First-principles data

Li6SbBi in R-3m, rhombohedral, (0001) biaxial strain, ε_∥ = +1%, ε_⊥ = 0
functional: HSE06@PBE
computed band gap: 0.9 eV

HfVNbS6 in P3m1, trigonal
functional: PBE+D3(BJ)
magnetic moment: 0.1 μB per atom

Ag2Ga in P-62m, hexagonal
functional: r2SCAN+rVV10
remark: doubtful: it includes the strain energy of another functional's geometry
formation energy: 0.0 eV per atom

Y2Bi2Se3Te3 in Cm, monoclinic, biaxial ε_∥ = -1.5%, (100) plane
functional: PBE+D3(BJ)
hole mass (harmonic mean over directions): 0.348 m_e
energy relative to the unstrained cell: 3.468 meV/atom
mean in-plane stress, positive in tension: -1.218 GPa

InGaS2Te in Imm2, orthorhombic
functional: r²SCAN
density: 4.302 g/cm³
mean distance to the nearest neighbour: 2.413 Å
lattice constant a: 7.186 Å
lattice constant b: 7.603 Å
lattice constant c: 10.63 Å
mean distance from the In site to its 4 nearest neighbours: 2.575 Å

Sn3PbTe4 in Pm-3m, cubic
functional: rev-vdW-DF2
volume: 34 Å³ per atom

Ga2AlP3 in P3m1, trigonal
functional: rSCAN
remark: doubtful: it includes the strain energy of another functional's geometry
formation energy: -0.6 eV per atom

Sc2InAl2N5 in R-3m, rhombohedral
functional: GGA-PBE
volume: 11 Å³ per atom

Pb3ZrHfSnO9 in Pm, monoclinic, uniaxial strain ε = -0.5% along [100]
functional: PET-OMat-S (machine-learned potential)
energy relative to the unstrained cell: 0.162 meV/atom
uniaxial stress, positive in tension: -0.717 GPa

fluorite-type PtSn2, using the PtIn2 cell parameters
functional: r²SCAN
remark: without LO-TO splitting
highest zone-center phonon: 154 cm⁻¹

Ge2Al2O5 in P-3m1, trigonal, using the Ge2Ga2O5 cell parameters
functional: LDA
hole mass (harmonic mean over directions): 1.054 m_e

CuGaBr4, two-dimensional crystal, biaxial in-plane strain ε = +2%
functional: optB88-vdW
electron affinity: 5.2 eV

InGaAlP3 in P3m1, trigonal
functional: GGA-PBEsol
elastic constant C13: 41.92 GPa
elastic constant C33: 156.9 GPa
elastic constant C44: 36.85 GPa
Poisson's ratio (Hill average): 0.272
Vickers hardness (empirical estimate): 6.345 GPa
longitudinal speed of sound in a polycrystal: 5.905 km/s

Zn2SSe in P-4m2, +2.4% biaxial strain in the (110) plane
functional: PBEsol+U
lowest optical phonon at the zone centre (negative if imaginary): 79.49 cm⁻¹

Mg3Ag2Se4 in P-43m, cubic
functional: GGA-PBEsol
remark: doubtful
mean electronic relative permittivity: 7.901
long-wavelength refractive index (mean over directions): 2.811

rock-salt PbS, starting from the R3m structure
functional: GGA-PBEsol
volume: 26 Å³ per atom
expt.: volume 26.06 Å³/atom (250 K, diffraction)

In8Te3Se3S2 in Pm, monoclinic
functional: r2SCAN+D3(BJ)
electron effective mass: 0.12 electron masses

alpha-Ge3N4, biaxial ε_∥ = -1.6%, (0001) plane
functional: HSE06@PBE
computed band gap: 4.0 eV

InBP2 in P3m1, +3% uniaxial strain along [0001]
functional: revPBE
volume: 19 Å³ per atom

MnFe2 in Fmmm, orthorhombic, (001) biaxial strain, ε_∥ = -4.5%, ε_⊥ = 0
functional: GGA-PBEsol
mean distance to the nearest neighbour: 2.286 Å
shortest distance from Mn to its first shell of neighbours: 2.286 Å
longest distance from Mn to its first shell of neighbours: 2.379 Å

Cu2GaAlO4 in C2/m, monoclinic
functional: GGA-PBEsol
electron effective mass: 0.51 electron masses

Li2CdZnF6 in R3, rhombohedral, biaxial ε_∥ = -0.5%, (11-20) plane
functional: vdW-DF2
remark: doubtful
hole mass (harmonic mean over directions): 4.073 m_e

Ga4P2AsSb in P1, triclinic, using the In4P2AsSb cell parameters
functional: PET-OMAD-S (machine-learned potential)
lowest optical phonon at the zone centre (negative if imaginary): 62.26 cm⁻¹

Ga2NAs in Pmn21, orthorhombic
functional: GGA-PBEsol
volume: 16 Å³ per atom

ordered MnSe0.5Te0.5 in P4/mmm, tetragonal
functional: GGA-PBE
remark: not the ground state
magnetic moment: 2.3 μB per atom

MoTl6 in Fm-3m, cubic
functional: GGA-PBEsol
density: 12.09 g/cm³
mean distance to the nearest neighbour: 3.178 Å
lattice constant a: 8.989 Å
mean distance from the Tl site to its 10 nearest neighbours: 3.178 Å

LuF3 in Pm-3m, cubic
functional: GGA-PBE
remark: doubtful; without LO-TO splitting
highest zone-center phonon: 418 cm⁻¹
expt.: LuF3 (Pnma): highest zone-centre phonon 528 cm⁻¹ (295 K, polarized Raman)

HgCdSTe in R3m, rhombohedral
functional: Stillinger-Weber (force field)
volume: 29 Å³ per atom

B2 HfCo in Pm-3m, cubic
functional: r²SCAN
shear modulus (Hill average): 85.28 GPa
Young's modulus (Hill average): 215.9 GPa
elastic constant C11: 274.6 GPa
elastic constant C12: 93.22 GPa
elastic constant C44: 81.84 GPa
largest spin moment on one atom: 1.415 μB

In2GaYN4 in Pm, at 6 GPa
functional: r²SCAN
electron effective mass: 0.15 electron masses

Sn2GeSiO8 in Pm, monoclinic, (001) biaxial strain, ε_∥ = +1.5%, ε_⊥ = 0
functional: GW (G0W0@PBE)
computed smallest direct gap: 2.313 eV

CrMnAs2 in P-3m1, trigonal
functional: GGA-PBE
magnetic moment: 1.3 μB per atom